First-principles data

1. CaLi2N (P3m1, #156): DFT (r2SCAN) volume per atom 17.9 Å^3/atom
2. Fe2PbO4 (Pnma, #62): r²SCAN+U maximum magnetic moment on an individual atom 3.98 μ_B, saturation magnetic polarisation Js 0.00 T, E(lowest non-FM order) − E(FM) -96 meV per magnetic atom
3. InY3N2 (P6_3/mmc, #194): rev-vdW-DF2 calculated density 6.03 g/cm3, E_compound − E_competing phases 28 meV per atom, total density of states (TDOS) at EF 0.34 per eV per atom
4. ε-SnCu3 (Pmmn, #59), start: r²SCAN: G0W0@r²SCAN inelastic lifetime τ of 2 eV electrons in the G0W0 approximation 19.3 fs, electron IMFP at 2 eV (G0W0) 16.8 nm, G0W0 hole lifetime at 2 eV 21.0 fs, inelastic mean free path (IMFP) of 2 eV holes from G₀W₀ 8.8 nm, electron IMFP at 5 eV (G0W0) 4.3 nm
5. HfTaNb2 (Fm-3m): DFT (r2SCAN) net magnetic moment μ 0.00 Bohr magnetons per atom
6. WTa2Dy2CaN6 (Cmcm, #63), (310) facet: DFT (r2SCAN) surface energy σ 2.07 J m⁻²
7. B8AsP (R3m, #160): hybrid DFT (HSE06) calculated energy band gap 2.17 eV
8. beryllium perrhenate (BeRe2O8) (P-3m1, #164): hybrid DFT (HSE06) calculated Eg^dir 5.07 eV
9. AlZnCu6 (Fm-3m, #225), spin-orbit: if heavy: DFT (r2SCAN) phonon-limited resistivity at 300 K along the most conductive direction (r2SCAN, with any spin-orbit correction) 3.94 uOhm cm, maximum-to-minimum directional resistivity ratio from r2SCAN with any spin-orbit coupling correction 1.00, phonon-limited resistivity at 77 K from the Ziman formula (r2SCAN, including any spin-orbit correction) 0.61 uOhm cm, temperature coefficient of the phonon-limited resistivity at 300 K (r2SCAN, with any spin-orbit correction) 0.364 % per K, electron transport relaxation time τtr at 300 K (Drude model, r2SCAN, incl. any SOC correction) 18.1 fs, unscreened free-carrier plasma energy (r2SCAN meta-GGA, any SOC correction included) 8.28 eV
10. AgPd4La (Cmmm, #65), (041) facet: DFT (r2SCAN) work function 3.86 eV
11. zinc-blende GeC (F-43m): r²SCAN+rVV10 volume per atom 11.8 Å^3/atom
12. Mn3BaO4 (Pmmm, #47): r²SCAN+U E_f -2.16 eV atom⁻¹
13. Cs4PbSnGe2 (I-4): DFT (r2SCAN) E_f -0.35 eV atom⁻¹
14. gallium orthoniobate (GaNbO4) (I4_1md, #109): hybrid DFT (HSE06) net magnetic moment μ 0.00 Bohr magnetons per atom
15. Cu(CO)(N2)(BF4) (Cm): the Bethe-Salpeter equation for an X-ray absorption spectrum (on r²SCAN's bands) Bethe–Salpeter O 1s photoabsorption cross section at the lowest-energy peak 7.21 Mb
16. L12 Fe3Ge: DFT (r2SCAN) calculated density 8.13 g/cm3, E_compound − E_competing phases -18 meV per atom, cohesive energy 4.54 eV atom⁻¹, total density of states (TDOS) at EF 0.35 per eV per atom
17. BiSbAs2 (P3m1): r²SCAN+rVV10 net magnetic moment μ 0.00 Bohr magnetons per atom
18. MnTiO3 (R3c): r²SCAN+U volume per atom 10.8 Å^3/atom; vs measured: MnTiO3 (R-3): volume = 10.89 Å³/atom (diffraction)
19. GaSiAsSe (P-6m2, #187): r²SCAN+D4 E_f -0.39 eV atom⁻¹
20. MnNi3O4 (Pm-3m, #221), temperature: 300, grain: 20: Boltzmann equation in r²SCAN+U mean relative phonon linewidth at 300 K (BTE, r2SCAN+U) 2.26 %, relative contribution of phonon coherences to the lattice thermal conductivity at 300 K (BTE, r2SCAN+U) 1.96 %
21. CaMgN (R-3m): DFT (r2SCAN) calculated density 2.53 g/cm3, E_compound − E_competing phases 104 meV per atom, cohesive energy 3.61 eV atom⁻¹, total density of states (TDOS) at EF 0.09 per eV per atom
22. quaternary Heusler AlCrVTi: DFT (r2SCAN) bulk modulus B 121 GPa
23. Zn4Ag2Li3 (P-3m1, #164), (01-13) facet: DFT (r2SCAN) work function 3.98 eV
24. NiNb4Zr4 (I4/mmm, #139): DFT (r2SCAN) calculated density 7.66 g/cm3, E_compound − E_competing phases 87 meV per atom, cohesive energy 5.92 eV atom⁻¹, total density of states (TDOS) at EF 1.51 per eV per atom
25. rutile-type iron dioxide: r²SCAN+U calculated density 4.81 g/cm3, E_compound − E_competing phases 144 meV per atom
26. InGa4N5 (I-4m2): DFT (r2SCAN) calculated density 6.32 g/cm3, E_compound − E_competing phases 38 meV per atom, cohesive energy 4.25 eV atom⁻¹
27. BeCu2O2 (I4/mmm, #139): DD-r²SCANH with spin-orbit coupling calculated energy band gap 3.02 eV
28. Li5Ga7Al3Sn5Sb5 (Pmm2): r²SCAN+rVV10 net magnetic moment μ 0.00 Bohr magnetons per atom
29. Al4Ru2FeSi (P4/mmm, #123): DFT (r2SCAN) volume per atom 12.9 Å^3/atom
30. Be7ZnCd2Te10 (C2, #5): r²SCAN+rVV10 calculated density 5.40 g/cm3, E_compound − E_competing phases 28 meV per atom, cohesive energy 3.28 eV atom⁻¹
31. Rh3CoZrSc3SbTe3 (Cm, #8): r²SCAN+rVV10 net magnetic moment μ 0.00 Bohr magnetons per atom
32. ULi2P2 (P-3m1, #164), (0001) facet: r²SCAN+rVV10 work function 2.78 eV